{"formula": "WCo7", "sg": "P4/mmm", "xc": "r²SCAN", "net spin moment [Bohr magnetons per atom]": 1.08}
{"formula": "AlBN2", "sg": "P3m1", "case": "(0001) plane strained biaxially by -4.5%", "xc": "PBEsol", "energy relative to the unstrained structure [meV per atom]": 64.95, "⟨σ∥⟩ (tension positive) [GPa]": -30.56}
{"formula": "CrFeO3", "sg": "R-3", "case": "-1.2% uniaxial strain parallel to [0001]", "xc": "PBE", "remark": "doubtful: the gap is so narrow that the bands may be crossed or inverted", "calculated energy gap [eV]": 0.10, "experiment": "unstrained CrFeO3 (alloy, R-3c): band gap 1.67 eV (diffuse reflectance at room temperature)"}
{"formula": "LiYInP2", "sg": "Pmmm", "xc": "PET-OMAD-S (machine-learned potential)", "softest optical mode frequency at q = 0 (negative if unstable) [cm-1]": -35.39}
{"formula": "Mg2GaVP4", "sg": "I-4", "case": "+1% biaxial strain in the (100) plane", "xc": "PBEsol", "remark": "without LO-TO splitting", "highest optical phonon frequency at Γ [cm-1]": 418}
{"formula": "Ga3AlP3Sb", "sg": "P3m1", "xc": "SCAN", "formation energy [eV per atom]": -0.33}
{"formula": "Li2AlInTe4", "sg": "I-4", "xc": "r²SCAN", "unit-cell parameter a [Å]": 6.435, "lattice parameter c [Å]": 12.25, "D_calc [g cm⁻³]": 4.361, "mean nearest-neighbor separation [Å]": 2.686}
{"formula": "Mo4Te3", "sg": "R-3m", "case": "(0001) plane strained biaxially by +0.8%", "xc": "PBE", "calculated energy gap [eV]": 0.00}